Computed values

MnZn₅ [#65]; r2SCAN meta-GGA; maximum magnetic moment on an individual atom 3.57 μ_B; saturation magnetization 0.00 T; absolute DOS spin polarization at EF 0.00 %; energetic preference for ferromagnetism over the lowest-lying alternative ordering -17 meV per magnetic atom
Co₁₃Ir₂ [#2], As interstitial; r2SCAN meta-GGA; relaxation volume of one As interstitial 16.5 Å3; Δμ_tot of the cell upon incorporation of a single As atom -1.72 μ_B
Y₁₆Rh₁₅In [#225]; r2SCAN meta-GGA; heat of formation -0.84 eV per atom
BiInSe3 [R3m]; vdW-DF3-opt2; ρ 6.89 g cm⁻³; formation energy with respect to competing phases -2 meV/atom
InSb; r2SCAN+rVV10; mean atomic volume 34.7 A^3/atom; vs measured: volume = 33.85 Å³/atom (diffraction)
moganite (SiO₂), Cr on the Si site; r2SCAN, against HSE06's band edges; EC − ED 5.66 eV; defect acceptor level above the valence band edge 5.24 eV; depth of the defect's deepest level from the nearer band edge 2.53 eV; photon energy ħω_max at the maximum of the defect emission band 3.87 eV; classical capture barrier 2.75 eV
Mo₂NiP(101̄) surface [#11], no spin; r2SCAN meta-GGA (remark: perhaps lowered by a distortion); E_surf 1.99 J m⁻²
SrCu₄Ag [#65]; r2SCAN meta-GGA; heat of formation -0.07 eV per atom
ScCrO₃ [#161]; r2SCAN meta-GGA; B0 205 GPa
In₂Ga₃As₃S₃ [#25]; HSE06 hybrid DFT; calculated bandgap energy 1.63 eV
BaLa₂ZnS₅(213) surface [#140]; r2SCAN+rVV10; E_surf 0.85 J m⁻²
Th2Zn17 [R-3m], (0001) surface; r2SCAN meta-GGA (remark: on the ThZn3 side of (0001), with the saddle 0.30 eV below the gas); r2SCAN N₂(g) dissociative chemisorption barrier 0.00 eV
Ta₄N₅(001) surface [#87]; r2SCAN+rVV10; E_surf 1.84 J m⁻²
hexagonal La₂O₂S; r2SCAN meta-GGA; ρ 5.72 g cm⁻³; formation energy with respect to competing phases -120 meV/atom; cohesive energy of the solid 6.76 eV per atom; vs measured: density = 5.77 g/cm³
CrBe₈Ge₃Si₄P₁₆ [#82]; r2SCAN meta-GGA; heat of formation -0.36 eV per atom
KAuCd₂ [#63]; r2SCAN meta-GGA; B0 29 GPa
Ag₂ZnSiTe₄ [#82], gap: HSE06, wavelength: 589, thickness: 500; r2SCAN with independent particles and HSE06's gap, where absorption reaches 1 per μm; photon energy at α = 1 × 10⁴ cm⁻¹ 1.72 eV
ReHg₈As₇P₈ [#1]; r2SCAN+rVV10 (remark: without spin-orbit coupling); calculated bandgap energy 0.00 eV
CuMg₂₆Se₂₇ [#225]; B3LYP; heat of formation -1.39 eV per atom
Hf₄Co₂In₃Ga₂ [#10]; r2SCAN meta-GGA; shear modulus μ 62 GPa; Young's modulus E 156 GPa
Tl₄PbTe₃ [#140]; r2SCANh; calculated smallest direct band-gap energy Eg,dir 0.75 eV; ρ 8.75 g cm⁻³; formation energy with respect to competing phases -14 meV/atom; vs measured: band gap = 0.19 eV (tetragonal, single crystal, ellipsometry / UV-vis diffuse reflectance), density = 9.161 g/cm³ (tetragonal, calculated from measured lattice parameters, X-ray)
TeSe3O [P1], N on Se's site; r2SCAN+rVV10, against HSE06's band edges; defect acceptor level above the valence band edge 0.69 eV; depth of the defect's deepest level from the nearer band edge 0.69 eV
CuHgSe₂(110) surface [#122]; r2SCAN meta-GGA; work function 5.65 eV
Bi₃PtTa₁₂O₃₆ [#1]; r2SCAN meta-GGA; ρ 8.78 g cm⁻³; formation energy with respect to competing phases 56 meV/atom; cohesive energy of the solid 6.74 eV per atom